formula	symmetry	system	functional	calculated min. direct gap [eV]	experiment
HfTiS4	C2/c	sheet, 2 layers	PBE+D3(BJ)	0.398	-
SnPS3	R-3	sheet, 1 layer	PBE0@PBE	3.306	-
Zn2GeP2Cl2	C2	-	HSE06@PBE	0.939	-
γ-GaSe	R3m	sheet, 2 layers	HSE06@PBE	2.278	GaSe (R3m): band gap 2.3 eV (film, doped, 3 layers, 77 K, Scanning tunnelling spectroscopy)
layered hexagonal AlN(10-10)	-	11.5 Å film	HSE06@PBE	2.882	AlN (F-43m): smallest direct gap 5.93 eV (film, spectroscopic ellipsometry)
3C-SiC(110)	F-43m	4.6 Å film, hydrogen-capped	HSE06@PBE	3.859	bulk SiC (cubic, F-43m): smallest direct gap 6.0 eV (300 K)
TiSnO4	I-4m2	-	DFT-PBE	2.842	-
HfSSe	Cm	sheet, 1 layer	r2SCAN+D3(BJ)	1.390	-
In2AlSb3	I-4m2	(100) surface, 9.2 Å film	HSE06@PBE	1.361	-
r-BN	R3m	sheet, 4 layers	DFT (LDA)	4.110	BN (hexagonal (layered), P63/mmc): smallest direct gap 6.42 eV (film, 300 K, photocurrent excitation spectroscopy)
Ga3PAsSb(11-20)	P3m1	4.1 Å film	DFT-r2SCAN	1.931	-
rock-salt MgSe	Fm-3m	(110) surface, 9.7 Å film	HSE06@PBE	1.647	bulk MgSe (zinc blende, F-43m): band gap 4.05 eV (300 K)
CdHgTe2(11-20)	R3m	6.9 Å film	DFT-HSE06	1.748	-
GaPO4(100)	I-4	4.9 Å film	DFT-PBEsol	3.048	bulk GaPO4 (P3121): band gap 7.1 eV
theta-Al2O3	C2/m	-	SCAN	5.449	Al2O3 (corundum, R-3c): band gap 9.1 eV (300 K, normal-incidence specular reflectance)
monoclinic NaOH(110)	-	9.4 Å film	DFT-HSE06	4.294	-
CdAs(001)	Pbca	8.2 Å film	HSE06@PBE	1.224	-
Hg	-	(001) film, about 8 Å thick	DFT-PBEsol	1.821	-
w-InN(10-10)	-	12.4 Å film	revPBE+D3(BJ)	0.348	bulk InN (P63mc): band gap 0.7 eV (approximate)
Ca2NBr(11-20)	R-3m	5.5 Å film	HSE06@PBE	1.573	-
RbO3Br	R3m	(11-20) surface, 12.3 Å film	DFT-PBEsol	4.038	-
HfO2	-	(100) film, about 8 Å thick, with Se for the outermost O	DFT-r2SCAN	1.146	-
ilmenite KSbO3(11-20)	-	8.2 Å film	DFT-PBE	2.128	-
InGaS2	P3m1	-	DFT-HSE06	1.866	-